DFT results

## L10 NiCu, Al-on-Ni substitution, 1 out of 16
r2SCAN+rVV10 results
remark: doubtful
density of states within about 0.4 eV of the Fermi level: 0.916 states/eV per atom

## ordered Sn0.375Si0.125Ge0.5 (space group P-43m, No. 215)
PBE results
lattice constant a: 6.056 Å

## GaBSb2 (space group R3m, No. 160)
PET-OMAD-S (machine-learned potential) results
volume: 22.8 Å³ per atom

## Zn6As3BrCl2 (space group P31m, No. 157)
PBEsol results
lattice constant a: 7.068 Å
lattice constant c: 6.631 Å
density: 4.444 g/cm³
mean distance to the nearest neighbour: 2.413 Å
shortest distance between two atoms: 2.342 Å

## ordered Sn0.3Ge0.7 (space group Cm, No. 8), Sb-on-Sn substitution (next to 2 Ge and 2 Sn), dopant: Sb, 16.7%
LDA results
density of states within about 0.4 eV of the Fermi level: 0.157 states/eV per atom

## BiZn2Ba4Sb3 (space group Cm, No. 8)
PBE results
remark: doubtful: the gap is so narrow that the bands may be inverted
hole mass (harmonic mean over directions): 0.230 m_e

## zirconium silicon sulfide(100) surface (space group P4/nmm, No. 129), thickness t = 5.3 Å
r2SCAN results
work function: 4.45 eV

## HfAl (space group P-6m2)
PBE results
formation energy: -0.20 eV per atom
measured: HfAl (Cmcm): formation enthalpy = -79.79 kJ/mol (direct synthesis calorimetry)

## Ti2Te2P (space group R-3m, No. 166), two-dimensional (2D) nanosheet, 1-layer-thick film
r2SCAN+D3(BJ) results
mean distance to the nearest neighbour: 2.593 Å
height between the outermost atoms: 6.282 Å
lattice constant a: 3.622 Å

## WMoS3Se (space group P3m1), Ta substituting for W, 1 in 4
rev-vdW-DF2 results
substitution energy: -0.80 eV

## carbon (space group R-3m, No. 166)
r2SCAN results
calculated band gap: 0.00 eV
measured: C (diamond, Fd-3m): band gap = 5.47 eV (undoped)

## yttrium orthoniobate(001) surface (space group P2/c, No. 13), thickness t = 10.6 Å
PBEsol results
electron affinity: 3.75 eV

## In3Al2As2Sb3 (space group Imm2)
PET-MAD-S 1.6 (machine-learned potential) results
remark: without LO-TO splitting
highest zone-center phonon: 333 cm⁻¹

## Ni6CoFe7 (space group P4/mmm, No. 123)
PET-OMat-S (machine-learned potential) results
elastic constant C44: 112.5 GPa
Poisson's ratio (Hill average): 0.298

## ordered Mg0.25Zn0.625Cd0.125O (space group Pm, No. 6)
r2SCAN results
density: 5.174 g/cm³
mean distance to the nearest neighbour: 1.977 Å
lattice constant a: 5.668 Å
lattice constant b: 3.261 Å
lattice constant c: 10.86 Å
β of the conventional cell: 100.0 °

## dicesium oxide(11-20) surface (space group R-3m, No. 166), thickness t = 10.7 Å
r2SCAN results
ionization energy: 2.02 eV